Computed values

Formula, Symmetry, Case, Method, Remark, Highest phonon wavenumber at q = 0 (without LO–TO splitting) [1/cm], experimental value
trigonal ordered Mg0.25Zn0.75O, "P3m1, no. 156", biaxially strained by -2.4% in the (11-20) plane, rigid-ion Morse (force field), without LO-TO splitting, 681, -
orthorhombic ReW, "Cmmm, no. 65", biaxially strained by -2% in the (100) plane, EAM (force field), without LO-TO splitting, 235, -
tin disulfide, -, "2D form, uniaxial Δa/a0 = +1%, with a the shortest lattice vector", r2SCAN+D3(BJ), without LO-TO splitting, 360, -
rhombohedral As2In5NP2, "R3m, no. 160", -, MACE-MPA-0 (machine-learned potential), without LO-TO splitting, 510, -
Ge3N4, P31c, "-2.4% biaxial strain in the (0001) plane, other dimensions held", PBEsol, without LO-TO splitting, 920, "unstrained Ge3N4 (Fd-3m): highest zone-centre phonon = 854 cm⁻¹ (polycrystal, Raman)"
orthorhombic FeISb, "Pmn2_1, no. 31", -, PBE, without LO-TO splitting, 243, -
cubic Bi2CaO4, "Fd-3m, no. 227", -, PBE, without LO-TO splitting, 487, -
monoclinic BiN4Sc3, "C2/m, no. 12", -, PET-OMAD-S (machine-learned potential), without LO-TO splitting, 595, -
tetragonal ordered In0.5Ga0.5N, "P-4m2, no. 115", -, r2SCAN+D4, without LO-TO splitting, 637, -
tetragonal AlB2SbSc6, "P4/mmm, no. 123", -, PET-OMAD-S (machine-learned potential), without LO-TO splitting, 543, -
orthorhombic Cu3Ni3Sn2, "Amm2, no. 38", -, MACE-MPA-0 (machine-learned potential), without LO-TO splitting, 217, -
orthorhombic Cu3In2Ni3Sb2, "Pmm2, no. 25", -, PET-OMat-S (machine-learned potential), without LO-TO splitting, 252, -
rhombohedral Ag3AuIn, "R3m, no. 160", -, PET-OMAD-S (machine-learned potential), without LO-TO splitting, 172, -
antifluorite sodium sulphide, -, biaxially strained by +0.8% in the (001) plane, PET-OMat-S (machine-learned potential), without LO-TO splitting, 191, -
WMoSe6, P4/mmm, -, PET-MAD-S 1.6 (machine-learned potential), without LO-TO splitting, 255, -
wurtzite cadmium sulphide, "P6_3mc, no. 186", +2% biaxial (0001) strain at constant perpendicular cell length, PBEsol, without LO-TO splitting, 281, "CdS (F-43m): highest zone-centre phonon = 246 cm⁻¹ (film, 4.1 nm, 100 K, in situ resonant Raman)"